Calculated properties

Task: estimate the HSE06 result for zinc-blende SiGe (space group F-43m).
Answer: calculated band gap 1.09 eV
As measured, Si0.5Ge0.5 (alloy, amorphous) has an optical gap of 1.45 eV (film, hydrogenated a-Si,Ge:H, about 50 at.% Ge, glow discharge, Tauc plot).

Task: estimate the PBEsol result for silicon(IV) oxide (SiO2) (space group Cc, No. 9) (remark: without LO-TO splitting).
Answer: highest Γ-point phonon frequency 1224 cm^-1
When SiO2 (rutile (stishovite), P42/mnm) is measured, the highest zone-centre phonon is 967 cm⁻¹ (Raman scattering).

Q: What does WC give for Pt2RhSn (space group P4/mmm, No. 123) (-1.2% [110] uniaxial strain)?
A: The calculated band gap is 0.00 eV.

Q: What does HSEsol give for Co2GaGe (space group Fm-3m, No. 225) (under biaxial strain of +1.5% in the (001) plane)?
A: The density of states N(E) averaged over approximately EF ± 0.2 eV is 0.250 states/eV per atom, the spin polarisation near the Fermi level is -4.50 %, the maximum atom-resolved spin moment is 1.056 μB, the strain-induced change in total energy is 3.928 meV atom⁻¹ and the direction-averaged in-plane stress σip (positive for tension) is 4.090 GPa.